Calculated properties

PET-MAD-S 1.6 (machine-learned potential) run on Sc2AlIn3Te8 in No. 12 finished: atomic volume = 33 Å^3/atom
MACE-MPA-0 (machine-learned potential) run on Au7Zn2Ga2 in No. 44, (010) surface, 12.4 Å slab finished: E_surf = 0.5 J m⁻²
r2SCAN meta-GGA run on In2Sb4O8BrCl in No. 139 finished: average electron effective mass = 0.27 m₀
r2SCAN meta-GGA run on copper germanium telluride, (010) thin film, film thickness ~13 Å finished: theoretical energy gap = 0.0 eV
PET-OMat-S (machine-learned potential) run on Y4Pd2Ag in No. 166 finished: atomic volume = 25 Å^3/atom
r2SCAN meta-GGA run on ZrWGe in No. 62, (001) surface, 12.4 Å slab finished: E_surf = 2.3 J m⁻²
r2SCAN+rVV10 run on Sr2Bi3 in No. 52 finished: theoretical energy gap = 0.0 eV
GGA-PBEsol run on Sc5Co4Cu in No. 123 finished: bulk modulus B = 122 GPa
HSE06 hybrid DFT run on Sc2PAs in P63/mmc, (11-20) surface, 5.6 Å film (remark: doubtful: this k-mesh is coarse for a metal) finished: ionization potential = 4.6 eV
r2SCAN meta-GGA run on NbVP in No. 157, W substituting for vanadium, site fraction 1/9 finished: a = 6.599 angstrom, c-axis lattice parameter = 3.343 angstrom, mean distance between the dopant and its 12 nearest neighbours = 2.741 angstrom, change in cell volume per atom = 0.815 %
HSE06 hybrid DFT run on MnAgIn2Se4 in No. 121, neutral In-site vacancy, supercell of 32 atoms finished: net spin magnetisation per cell = 19.55 Bohr magnetons, max. atomic spin moment ms = 4.504 Bohr magnetons
r2SCAN meta-GGA run on TaVSi in P-62m finished: speed of sound (shear waves, polycrystal) = 3.587 km s⁻¹, Debye characteristic temperature from elastic data = 484.2 K
GGA-PBEsol run on ZrNb3V8 in No. 156, Fe substituting for vanadium (site 2 of 4), site fraction 1/24 finished: substitutional energy = -0.9 eV
AM05 run on Hf4ZnAlN2 in P-6m2, (11-20) surface, 8.0 Å film finished: work function φ = 2.6 eV
HSE06 hybrid DFT run on Zr8Au in I4/mmm (remark: doubtful: it includes the strain energy of another functional's geometry) finished: formation enthalpy = 0.0 eV/atom
N12-SX run on Ba2Ta2O7 in No. 63 finished: theoretical largest spacing between adjacent energy levels near the Fermi level = 4.551 eV, theoretical E_LUMO − E_HOMO = 4.551 eV
HSE06 hybrid DFT run on Zr2TaSnSe8, neutral Sn-on-Se antisite defect (site 7 of 8) in a sheet, 36-atom supercell, referenced to the pure elements (remark: doubtful: it includes the strain energy of another functional's geometry) finished: energy of formation = 0.9 eV
r2SCAN meta-GGA run on TaNi3 in No. 166 finished: atomic volume = 12 Å^3/atom; vs lab value: TaNi3 (Pmmn): volume = 12.34 Å³/atom (diffraction)
DFT-LDA run on Ni2Pt2TiSi3 in P2 finished: density of states N(E) averaged over approximately EF ± 0.4 eV = 0.562 states/eV per atom
DFT-LDA run on YIn3Te4 in No. 166, neutral Y-site vacancy, 32-atom supercell, referenced to the pure elements (remark: doubtful: it includes the strain energy of another functional's geometry) finished: energy of formation = 4.0 eV
r2SCAN meta-GGA run on Pd3Au4Cu in No. 12, (010) surface, 6.0 Å slab finished: average nearest-neighbour interatomic distance = 2.743 angstrom, z_max − z_min of the slab's atomic positions = 4.077 angstrom, separation of the closest pair of atoms = 2.660 angstrom
HSE06 hybrid DFT run on La3In2Ga in No. 164, (10-10) surface, 18.8 Å slab finished: density of states N(E) averaged over approximately EF ± 0.2 eV = 0.369 states/eV per atom
HSE06 hybrid DFT run on Mo6Cr7 in R-3m, Hf substituting for Mo (8-fold site), 1 in 24 finished: density of states N(E) averaged over approximately EF ± 0.4 eV = 0.695 states/eV per atom
HSE06 hybrid DFT run on Ag2CuSnSe4 in No. 121, neutral Se-on-Sn antisite defect, supercell of 32 atoms finished: density of states N(E) averaged over approximately EF ± 0.4 eV = 0.427 states/eV per atom